compound  space group  case  expt.  method  remark  theoretical E<sub>gap</sub> [eV]
Nb5As6  P63/mcm  -  -  GGA-PBE  -  0.0
gallium aluminum phosphide (GaAl<sub>2</sub>P<sub>3</sub>)  I-4m2, #119  -  -  HSE06@PBE  -  2.3
magnesium zinc oxide (Mg<sub>3</sub>Zn<sub>5</sub>O<sub>8</sub>)  P3m1, #156  under +3% shear between [11-20] and [0001]  -  PW91  -  1.4
RbBr (rubidium bromide)  Pm-3m, #221  -1% (001) biaxial strain  unstrained RbBr (Fm-3m): band gap 7.2 eV  HSE06@PBE  -  5.7
InB5N6  P-62m  at 4 GPa  -  LDA  -  1.7
BaSrHf2O6  P4/mmm  -  -  mBJ  -  5.1
Pb1 S1 Sn1 Te1  R3m, #160  -0.5% (0001) biaxial strain  -  GGA-PBEsol  doubtful: the gap is so narrow that the bands may be crossed or inverted  0.0
MoSTe  -  sheet  -  r²SCAN  -  0.0